Calculated properties

- Cs7Fe4F15 in P21/c, no. 14: r²SCAN+U average volume per atom 19.8 Å³/atom [experiment: volume = 19.86 Å³/atom (diffraction)]
- Fe2ZnAl3 in P4/mmm, no. 123: r²SCAN EFG tensor eigenvalue Vzz for Fe 1.81 ×10²¹ V/m², EFG asymmetry parameter η at the Fe site 0.00, EFG tensor eigenvalue Vzz for Zn -3.59 ×10²¹ V/m², EFG asymmetry parameter η at the Zn site 0.00, Zn NQCC (absolute value) 10.6 MHz, highest pure quadrupole resonance frequency of zinc 3.17 MHz
- Ca3MnN3 in P63/m, no. 176: r²SCAN band-gap shift per unit pressure -2.1 meV/GPa, theoretical slope of Eg versus the natural logarithm of volume 0.18 eV, theoretical logarithmic volume derivative of the minimum direct bandgap 0.18 eV, logarithmic volume derivative of the magnetic moment 0.50, B 86.9 GPa
- InTa2S4 in Imm2, no. 44: r²SCAN Bader volume averaged over In sites 28.7 Å³, Bader volume averaged over Ta sites 13.0 Å³, Bader volume averaged over S sites 23.9 Å³
- Tb2GeNbN5 in Cmc21, no. 36: r²SCAN electron effective mass along a 0.22 m0, electron effective mass along c 0.83 m0, electron effective mass along the b axis 1.2 m0
- Ca2MnH6 in Fm-3m, no. 225: HSE06 theoretical Eg 2.14 eV
- ThNiAl4Si2 in P4/mmm, no. 123: r²SCAN Im ε_inter at ħω = 3 eV 21, Im ε_inter at ħω = 5 eV 9.0
- Na4InIr3S8 in R-3m, no. 166: r²SCAN E_hull 28 meV/atom, cohesion energy 4.13 eV/atom, mass per unit volume 5.82 g/cm3, formation energy per atom including spin-orbit coupling -0.899 eV/atom
- TiCl3 in C2/m: r²SCAN+U+rVV10 E_hull 0.0 meV/atom, mass per unit volume 2.64 g/cm3 [experiment: TiCl3 (hexagonal): density = 2.64 g/cm³ (298 K)]
- SrRhAg in Imma, no. 74: r²SCAN average Sr Bader charge 1.29 e, average Rh Bader charge -0.85 e, average Ag Bader charge -0.45 e
- Cu2PtGa in P21/m, no. 11: r²SCAN worst-axis resistivity scaling figure of merit ρ0 × λ 18.7 ×10⁻¹⁶ Ω m²
- SrCaAl in Cmcm, no. 63: r²SCAN average volume per atom 38.2 Å³/atom
- Na2SO4·8H2O in P-1, no. 2: r²SCAN+rVV10 EFG tensor eigenvalue Vzz for S 0.78 ×10²¹ V/m², EFG asymmetry parameter η at the S site 0.89, S NQCC (absolute value) 1.31 MHz, highest pure quadrupole resonance frequency of sulfur 0.738 MHz
- Nb2RhSe6 in C2/m, no. 12: r²SCAN+rVV10 per-atom electron population of the occupied Rh(4d) states 8.1, centre of gravity of the occupied Rh 4d states with respect to the Fermi energy -2.09 eV, per-atom electron population of the occupied Nb(4d) states 4.0, per-atom electron population of the occupied Se(4p) states 4.3, centre of gravity of the occupied Se 4p states with respect to the Fermi energy -2.98 eV
- MoRuP2 in P63/mmc: r²SCAN EFG tensor eigenvalue Vzz for Mo -2.13 ×10²¹ V/m², EFG asymmetry parameter η at the Mo site 0.00, Mo NQCC (absolute value) 1.13 MHz, highest pure quadrupole resonance frequency of molybdenum 0.340 MHz, EFG tensor eigenvalue Vzz for Ru 1.45 ×10²¹ V/m², EFG asymmetry parameter η at the Ru site 0.00
- Y4Pd3Si in Pmm2: r²SCAN Im ε_inter at ħω = 0.5 eV 45, Im ε_inter at ħω = 0.75 eV 37, Im ε_inter at ħω = 1 eV 38, Im ε_inter at ħω = 1.25 eV 27, Im ε_inter at ħω = 1.5 eV 21, Im ε_inter at ħω = 2 eV 15